hexagonal InGaSe2 (P-6m2, hexagonal), substitutional Hg impurity at the In site (HgIn), site fraction 1/8 by PBE+D3(BJ) -> substitution energy 1.12 eV
hexagonal Pd2Ge(10-10), 5.8 Å thin film by DFT (LDA) -> work function 4.99 eV
tetragonal Hf3CN2 (I4/mmm, tetragonal) by DFT-PBE -> bulk modulus 253 GPa
tetragonal LaAuAl3 (I4mm, tetragonal), substitutional Pd impurity at the Au site (PdAu), site fraction 1/5 by DFT-PBE -> substitution energy -0.23 eV
zinc-blende SiGe (F-43m), P substituting for Ge, 1 in 16 by DFT-PBEsol -> lattice constant a 5.535 Å, mean distance from the doped site to its 4 nearest neighbours 2.342 Å, change in volume per atom -1.173 %
tetragonal Ba2HfZrO6 (P4/mmm, tetragonal) by DFT-r2SCAN -> lattice constant a 4.185 Å, lattice constant c 8.371 Å, density 7.254 g/cm³, mean distance to the nearest neighbour 2.259 Å, mean distance from Hf to its 6 nearest neighbours 2.086 Å
rhombohedral BiInO3 (R32, rhombohedral), neutral Bi on the In site (BiIn), calculated in a cell of 30 atoms by HSE03 -> theoretical widest gap near the Fermi level 2.808 eV, theoretical gap between filled and empty levels 2.808 eV
tetragonal TaNbC2 (P4/mmm, tetragonal) by r²SCAN+SOC -> energy of mixing from TaC and NbC in the Fm-3m structure -2.533 meV/atom
tetragonal Hf2RuNi (P4/mmm, tetragonal) by DFT-PBE -> lattice constant a 3.204 Å, lattice constant c 6.479 Å, density 12.90 g/cm³, mean distance to the nearest neighbour 2.779 Å, shortest distance between two atoms 2.772 Å
rock-salt LiCl by DFT-r2SCAN -> volume 16.8 Å³/atom [experimental value: volume 17.00 Å³/atom (diffraction)]
trigonal Ga2TeSe (P-3m1, trigonal), atomically thin sheet, 4-layer slab by DFT (LDA) -> electron affinity 4.11 eV
CdZnS2 (P3m1), (11-20) surface, 5.9 Å film by HSE06@PBE -> ionization potential 6.87 eV
tetragonal YSc2N3 (I4/mmm, tetragonal) by RPBE -> density of states within about 0.2 eV of the Fermi level 0.018 states/eV per atom
rutile IrO2(100), 9.1 Å thin film by DFT-PBE -> work function 6.36 eV
trigonal S (P3121, trigonal), Br on a lattice site (BrS), site fraction 1/27 by AM05 (remark: doubtful: it includes the strain energy of another functional's geometry) -> substitution energy 0.77 eV
orthorhombic TiMo(010) (Cmmm, orthorhombic), 7.0 Å thin film by SevenNet-0 (machine-learned potential) -> surface energy 2.49 J/m2
trigonal CdHgSeTe(11-20) (P3m1, trigonal), 8.9 Å thin film by DFT (LDA) -> electron affinity 4.69 eV
rhombohedral NaInO2 (R-3m, rhombohedral) by DFT-PBE -> theoretical band gap 1.90 eV [experimental value: band gap 3.9 eV (powder)]
InBNSb (P3m1), (11-20) surface, 3.6 Å film by rev-vdW-DF2 -> surface energy 0.35 J/m2
alpha-CdSO4(100) (Pmn21, orthorhombic), 13.2 Å thin film by DFT-HSE06 -> theoretical smallest direct gap 4.948 eV
β-Si3N4(0001) (P63/m, hexagonal), 7.3 Å thin film by HSE06@PBE -> ionization potential 6.69 eV
Heusler VNi2Sn by WC -> magnetic moment 0.21 μB/atom
tetragonal MnCrFe8B4Si2 (I4/m, tetragonal) by DFT-PBEsol -> volume 9.5 Å³/atom
rhombohedral Ni3Au3Sn2 (R-3m, rhombohedral), substitutional Zn impurity at the Au site (ZnAu) (8-fold site), x_Zn = 8.33% by vdW-DF-cx -> density of states within about 0.4 eV of the Fermi level 0.484 states/eV per atom
trigonal TiSnSe4 (P3m1, trigonal), substitutional Ga impurity at the Sn site (GaSn), site fraction 1/4 by vdW-DF-cx (remark: doubtful: it includes the strain energy of another functional's geometry) -> substitution energy 0.14 eV
trigonal W2S3Se (P3m1, trigonal), neutral interstitial F atom (F_i), calculated in a cell of 24 atoms by DFT (LDA) -> theoretical gap between filled and empty levels 0.000 eV
SrAu2As2 (P4/nmm), (100) surface, 6.8 Å film by DFT-PBEsol -> surface energy 0.62 J/m2
monoclinic Pd2Cd3HgAl2 (Pm, monoclinic) by DFT-r2SCAN (remark: doubtful: it includes the strain energy of another functional's geometry) -> formation energy -0.23 eV/atom
trigonal CSi5 (P3m1, trigonal), neutral Si vacancy (VSi) (site 1 of 5), calculated in a cell of 24 atoms by SCAN (remark: doubtful) -> density of states within about 0.4 eV of the Fermi level 0.222 states/eV per atom
trigonal Mg4GeSiO8 (P3m1, trigonal), neutral Si on the Mg site (SiMg) (site 2 of 2), calculated in a cell of 28 atoms by DFT-r2SCAN -> theoretical widest gap near the Fermi level 2.187 eV, theoretical gap between filled and empty levels 1.191 eV
MgCdZn2Te4 (Cm) by DFT-PBE -> volume 32.3 Å³/atom
alpha-quartz SiO2 (P3221), (0001) surface, 7.4 Å film by RPBE+D3 -> ionization potential 8.33 eV [experimental value: SiO2 (amorphous): ionisation energy 9.4 eV]